hexagonal FeGd6Sb2 (space group P-62m) by DFT (PBE) -> largest atomic moment 7.27 μB, magnetisation 2.05 T, size of the spin polarisation at Fermi level 4 %
monoclinic OsUNaO6 (space group P21) by r2SCAN meta-GGA -> largest atomic moment 1.15 μB, magnetisation 0.00 T, lead of parallel spins over the best other order -90.2 meV per magnetic atom
orthorhombic MoGdO3 (space group Pnma) by r2SCAN meta-GGA -> largest atomic moment 6.83 μB, magnetisation 0.00 T
rhombohedral PtPd6Fe6 (space group R-3) by DFT (PBE) -> largest atomic moment 2.99 μB, magnetisation 1.27 T, size of the spin polarisation at Fermi level 65 %, lead of parallel spins over the best other order 65 meV per magnetic atom
orthorhombic MnPaSi2 (space group Cmcm) by r2SCAN meta-GGA -> largest atomic moment 2.86 μB, magnetisation 0.00 T, size of the spin polarisation at Fermi level 0.0 %, lead of parallel spins over the best other order -30 meV per magnetic atom
UNi2 (space group P63/mmc) by DFT (PBE) -> largest atomic moment 1.28 μB, magnetisation 0.40 T, size of the spin polarisation at Fermi level 39 %, lead of parallel spins over the best other order 20 meV per magnetic atom [measured: saturation moment per atom = 0.0433 μB (Laves phase, 5 K, from approach to saturation fit)]
monoclinic CuAgRbF6 (space group C2/c) by r2SCAN meta-GGA -> largest atomic moment 1.13 μB, magnetisation 0.00 T
trigonal Mo2FeCsO8 (space group P-3m1) by r2SCAN+U (remark: the magnetic order is undecided) -> largest atomic moment 3.97 μB, magnetisation 0.00 T, lead of parallel spins over the best other order 0.0 meV per magnetic atom
tetragonal Co4CaB4 (space group P42/n) by r2SCAN meta-GGA -> largest atomic moment 0.24 μB, magnetisation 0.11 T, size of the spin polarisation at Fermi level 40 %, lead of parallel spins over the best other order 0.7 meV per magnetic atom
tetragonal Be4NiCo (space group P4/mmm) by r2SCAN meta-GGA (remark: the magnetic order is undecided) -> largest atomic moment 0.23 μB, magnetisation 0.05 T, size of the spin polarisation at Fermi level 20 %, lead of parallel spins over the best other order 1.9 meV per magnetic atom
Mn2FeF6 (space group C2/m) by DFT (PBE) -> largest atomic moment 4.14 μB, magnetisation 0.60 T, lead of parallel spins over the best other order -63 meV per magnetic atom
orthorhombic V2O3F (space group Amm2) by r2SCAN+U -> largest atomic moment 1.46 μB, magnetisation 0.56 T, lead of parallel spins over the best other order 19.9 meV per magnetic atom
Ba2MnFeO6 (space group C2) by r2SCAN+U -> largest atomic moment 3.31 μB, magnetisation 0.00 T, lead of parallel spins over the best other order -27 meV per magnetic atom
tetragonal Ca5Sb3 (space group I4/mcm) by DFT (PBE) -> largest atomic moment 0.05 μB, magnetisation 0.04 T, size of the spin polarisation at Fermi level 17 %, lead of parallel spins over the best other order 20 meV per magnetic atom
double perovskite MnCoNd2O6 by r2SCAN+U (remark: 4f moments left out) -> largest atomic moment 2.76 μB, magnetisation 0.60 T, lead of parallel spins over the best other order 22 meV per magnetic atom
rhombohedral Mn3NiCuO8 (space group R3m) by r2SCAN+U -> largest atomic moment 2.65 μB, magnetisation 0.00 T, size of the spin polarisation at Fermi level 0.0 %, lead of parallel spins over the best other order -14 meV per magnetic atom
hexagonal Be3Fe (space group P63/mmc) by DFT (PBE) -> largest atomic moment 1.06 μB, magnetisation 0.00 T, size of the spin polarisation at Fermi level 0.0 %, lead of parallel spins over the best other order -15 meV per magnetic atom
MnNi2Be (space group P4/mmm) by r2SCAN meta-GGA -> largest atomic moment 3.58 μB, magnetisation 0.00 T, size of the spin polarisation at Fermi level 0.0 %, lead of parallel spins over the best other order -170.9 meV per magnetic atom
monoclinic NbRb2Cl4F2 (space group C2/m) by r2SCAN+rVV10 -> largest atomic moment 0.41 μB, magnetisation 0.00 T, lead of parallel spins over the best other order -4 meV per magnetic atom
Mn2O3 (space group P-31c) by r2SCAN+U -> largest atomic moment 4.02 μB, magnetisation 1.13 T, lead of parallel spins over the best other order -23 meV per magnetic atom [measured: Mn2O3 (Pbca): ordered moment = 4.2 μB (for Mn, 2 K, neutron powder diffraction)]
ThCr2Si2-type Co2NpSi2 by r2SCAN meta-GGA -> largest atomic moment 3.50 μB, magnetisation 0.00 T, size of the spin polarisation at Fermi level 0.0 %, lead of parallel spins over the best other order -15 meV per magnetic atom
cubic Ni2BaF6 (space group Fm-3m) by r2SCAN+U -> largest atomic moment 1.73 μB, magnetisation 0.00 T, lead of parallel spins over the best other order -75 meV per magnetic atom
orthorhombic Mn3CuCsS4 (space group Ima2) by DFT (PBE) -> largest atomic moment 3.64 μB, magnetisation 0.00 T, lead of parallel spins over the best other order -584 meV per magnetic atom
trigonal MnTl2F6 (space group P-3m1) by r2SCAN+U (remark: the magnetic order is undecided) -> largest atomic moment 2.51 μB, magnetisation 0.25 T, lead of parallel spins over the best other order 0.0 meV per magnetic atom
triclinic Mn4F13 (space group P1) by r2SCAN+rVV10 (remark: the magnetic order is undecided) -> largest atomic moment 3.28 μB, magnetisation 0.06 T, lead of parallel spins over the best other order 0.0 meV per magnetic atom
tetragonal AgRb2F5 (space group P4/mmm) by r2SCAN meta-GGA -> largest atomic moment 0.77 μB, magnetisation 0.00 T, lead of parallel spins over the best other order -67 meV per magnetic atom
Cu3Fe4ThO12 (space group Im-3) by r2SCAN meta-GGA -> largest atomic moment 3.55 μB, magnetisation 0.87 T, size of the spin polarisation at Fermi level 85 %
YMnFeO4 (space group C2/m) by r2SCAN meta-GGA -> largest atomic moment 3.84 μB, magnetisation 0.00 T, lead of parallel spins over the best other order -197 meV per magnetic atom
tetragonal Ga6FeMo (space group P41212) by r2SCAN meta-GGA -> largest atomic moment 1.84 μB, magnetisation 0.00 T, lead of parallel spins over the best other order -11 meV per magnetic atom
Li2MnHfF8 (space group I-4) by r2SCAN+U (remark: the magnetic order is undecided) -> largest atomic moment 4.36 μB, magnetisation 0.45 T, lead of parallel spins over the best other order 0.0 meV per magnetic atom
rhombohedral MnMgLa2O6 (space group R-3) by r2SCAN+U -> largest atomic moment 2.57 μB, magnetisation 0.00 T, lead of parallel spins over the best other order -3 meV per magnetic atom
monoclinic MoKF4 (space group P21/c) by r2SCAN+U (remark: the magnetic order is undecided) -> largest atomic moment 1.70 μB, magnetisation 0.37 T, lead of parallel spins over the best other order 0.0 meV per magnetic atom